Q: What does MS-B86bl give for Rh3ReAs4 (Pm) (+2% biaxial strain in the (001) plane, other dimensions held)?
A: The density of states within about 0.2 eV of the Fermi level is 0.548 states/eV per atom.

Task: estimate the r²SCAN+rVV10 result for SiTe2 (silicon ditelluride) (#194) (remark: doubtful).
Answer: density of states within about 0.2 eV of the Fermi level 0.559 states/eV per atom

Q: What does DFT-PBEsol give for Cu7Sn3 (#12) (+3% axial strain along [001] at fixed cross-section)?
A: The density of states within about 0.2 eV of the Fermi level is 0.315 states/eV per atom.

Q: What does DFT-HSE06 give for Ti2ScN (#160) (lattice parameters set to Ti2InN values)?
A: The density of states within about 0.2 eV of the Fermi level is 0.523 states/eV per atom and the mean Fermi velocity is 3.256 10⁵ m/s.

Task: estimate the DFT (LDA) result for Ru2Co2Cu2AlGa (P4mm).
Answer: density of states within about 0.2 eV of the Fermi level 1.293 states/eV per atom, spin polarisation near the Fermi level -33.00 % and largest spin moment on one atom 0.900 μB

Q: What does optB88-vdW give for Sn3CdS4 (#221) ((001) plane strained biaxially by -1.6%)?
A: The density of states within about 0.2 eV of the Fermi level is 0.147 states/eV per atom.

Task: estimate the DFT-r2SCAN result for CsCl-type cobalt monosilicide (#221) (+1.6% axial strain along [001] at fixed cross-section) (remark: doubtful: the average over energy may be far from the value at the Fermi level itself, and can even change the other way).
Answer: density of states within about 0.2 eV of the Fermi level 0.481 states/eV per atom

Task: estimate the WC result for BaMn2Ge2 (I4/mmm).
Answer: density of states within about 0.2 eV of the Fermi level 0.612 states/eV per atom, spin polarisation near the Fermi level -42.65 % and largest spin moment on one atom 2.301 μB
Experiment gives BaMn2Ge2 (I4/mmm) an ordered moment of 3.6 μB (for Mn, 2 K, neutron diffraction).

Task: estimate the rVV10 result for ZrTiSe4 (#10) (-1% uniaxial strain parallel to [010]).
Answer: density of states within about 0.2 eV of the Fermi level 0.217 states/eV per atom, energy relative to the unstrained cell 0.780 meV/atom and uniaxial stress, positive in tension -0.949 GPa

Task: estimate the DFT-r2SCAN result for Pt3Se (#63) (at 4 GPa).
Answer: density of states within about 0.2 eV of the Fermi level 0.634 states/eV per atom

Task: estimate the LDA (VWN) result for ZrAu5Ag2 (#139) (lattice parameters set to ZrPd5Ag2 values).
Answer: density of states within about 0.2 eV of the Fermi level 0.358 states/eV per atom

Task: estimate the DFT-HSE06 result for CoAl8 (#139).
Answer: density of states within about 0.2 eV of the Fermi level 0.443 states/eV per atom

Q: What does DFT-r2SCAN give for Ti2NbWC3 (#8)?
A: The density of states within about 0.2 eV of the Fermi level is 0.377 states/eV per atom.

Task: estimate the mBEEF result for InTe (indium monotelluride) (#221) (at 1.5 GPa).
Answer: density of states within about 0.2 eV of the Fermi level 0.608 states/eV per atom and mean Fermi velocity 7.874 10⁵ m/s

Q: What does DFT-PBEsol give for YCr2Si2 (#139) ((001) plane strained biaxially by -1%)?
A: The density of states within about 0.2 eV of the Fermi level is 0.440 states/eV per atom, the largest spin moment on one atom is 1.776 μB, the energy relative to the unstrained cell is 2.354 meV/atom and the mean in-plane stress, positive in tension is -2.337 GPa.

Q: What does HSEsol+SOC give for Zr2Te (Cmcm) (+3% biaxial strain in the (010) plane)?
A: The density of states within about 0.2 eV of the Fermi level is 0.450 states/eV per atom.

Q: What does r²SCAN+SOC give for WAlO4 (#65) (-1.5% uniaxial strain parallel to [010])?
A: The density of states within about 0.2 eV of the Fermi level is 0.166 states/eV per atom.

Q: What does DFT-PBEsol give for Mn2Al (#139) (+1% biaxial (110) strain at constant perpendicular cell length)?
A: The density of states within about 0.2 eV of the Fermi level is 0.897 states/eV per atom, the mean Fermi velocity is 2.140 10⁵ m/s, the energy relative to the unstrained cell is 3.700 meV/atom and the mean in-plane stress, positive in tension is 5.064 GPa.

Task: estimate the DFT-r2SCAN result for PtGe4S3Te2 (#107).
Answer: density of states within about 0.2 eV of the Fermi level 0.315 states/eV per atom

Q: What does DFT-r2SCAN give for MnVSe3 (P21/m) (+2.25% biaxial strain in the (001) plane)?
A: The density of states within about 0.2 eV of the Fermi level is 0.360 states/eV per atom and the largest spin moment on one atom is 3.849 μB.

Task: estimate the vdW-DF2 result for ZnSe (zinc selenide) (#139).
Answer: density of states within about 0.2 eV of the Fermi level 0.209 states/eV per atom and mean Fermi velocity 2.986 10⁵ m/s

Task: estimate the DFT-HSE06 result for IrPd8 (#139).
Answer: density of states within about 0.2 eV of the Fermi level 1.165 states/eV per atom

Task: estimate the MS2 result for rock-salt mercury selenide (#225) (relaxed from I4/mmm).
Answer: density of states within about 0.2 eV of the Fermi level 0.491 states/eV per atom, mean Fermi velocity 6.270 10⁵ m/s and energy relative to the rocksalt structure 0.00 meV/atom

Q: What does DFT-r2SCAN give for CrCo3S4 (#215) ((001) plane strained biaxially by +2%) (remark: doubtful: the average over energy may be far from the value at the Fermi level itself, and can even change the other way)?
A: The density of states within about 0.2 eV of the Fermi level is 0.835 states/eV per atom.